{"formula": "Sr2VO9P2", "sg": "Cc", "xc": "r²SCAN", "cell volume per atom [Å³ per atom]": 12.0}
{"formula": "Zr2Se", "sg": "Pnnm", "lab value": "volume = 19.91 Å³/atom (diffraction)", "xc": "r2SCAN+rVV10", "cell volume per atom [Å³ per atom]": 20.1}
{"formula": "CuRa", "sg": "P6_3/mmc", "xc": "r2SCAN+rVV10", "cell volume per atom [Å³ per atom]": 36.8}
{"formula": "ZnZr3", "sg": "I4/mmm", "xc": "PBEsol", "cell volume per atom [Å³ per atom]": 19.8}
{"formula": "Pt2Ca2Ge", "sg": "C2/c", "xc": "LDA", "cell volume per atom [Å³ per atom]": 19.9}
{"formula": "Ni2Ca3Ge3", "sg": "Cmcm", "xc": "PBEsol", "cell volume per atom [Å³ per atom]": 19.3}
{"formula": "SnSr2", "sg": "Pnma", "lab value": "volume = 37.95 Å³/atom (diffraction)", "xc": "r²SCAN", "cell volume per atom [Å³ per atom]": 38.3}
{"formula": "Fe8Tc", "sg": "Fmmm", "xc": "r²SCAN", "cell volume per atom [Å³ per atom]": 12.1}
{"formula": "CuPd6Mn2", "sg": "Immm", "xc": "r²SCAN", "cell volume per atom [Å³ per atom]": 14.5}
{"formula": "ordered InSb0.5P0.5", "sg": "P-4m2", "xc": "r²SCAN", "cell volume per atom [Å³ per atom]": 30.2}
{"formula": "grumiplucite (HgBi2S4)", "lab value": "volume = 25.32 Å³/atom (diffraction)", "xc": "r2SCAN+rVV10", "cell volume per atom [Å³ per atom]": 25.3}
{"formula": "Ga3O3N", "sg": "Imm2", "xc": "r²SCAN", "cell volume per atom [Å³ per atom]": 10.3}
{"formula": "MnZnF6", "sg": "R-3", "xc": "r²SCAN", "cell volume per atom [Å³ per atom]": 11.7}
{"formula": "Cs8Mg3Cd(SeO4)8·24H2O", "sg": "P-1", "xc": "r²SCAN", "cell volume per atom [Å³ per atom]": 12.5}
{"formula": "LaCo2Ga5", "sg": "Immm", "xc": "r²SCAN", "cell volume per atom [Å³ per atom]": 16.8}
{"formula": "SnAg2Se3", "sg": "Cmc2_1", "xc": "r²SCAN", "cell volume per atom [Å³ per atom]": 27.9}
{"formula": "ZnAg2SiSeS3", "sg": "Cm", "xc": "r2SCAN+rVV10", "cell volume per atom [Å³ per atom]": 21.2}
{"formula": "PdPt6Cu", "sg": "Fm-3m", "xc": "r²SCAN", "cell volume per atom [Å³ per atom]": 14.8}
{"formula": "MnP4O11", "sg": "P-1", "lab value": "volume = 12.91 Å³/atom (diffraction)", "xc": "r2SCAN+U", "cell volume per atom [Å³ per atom]": 13.1}
{"formula": "ErMnSi", "sg": "Pnma", "xc": "r²SCAN", "cell volume per atom [Å³ per atom]": 18.5}
{"formula": "In8Ag16B8OS31", "sg": "P1", "xc": "HSE06", "cell volume per atom [Å³ per atom]": 20.1}
{"formula": "Ga4GeSb2Te", "sg": "I-42m", "xc": "r2SCAN+rVV10", "cell volume per atom [Å³ per atom]": 27.4}
{"formula": "Ta9O21(PO4)", "sg": "I-4", "xc": "r2SCAN+rVV10", "cell volume per atom [Å³ per atom]": 13.3}
{"formula": "Cu2MgInSe4", "sg": "I-4", "xc": "r²SCAN", "cell volume per atom [Å³ per atom]": 23.8}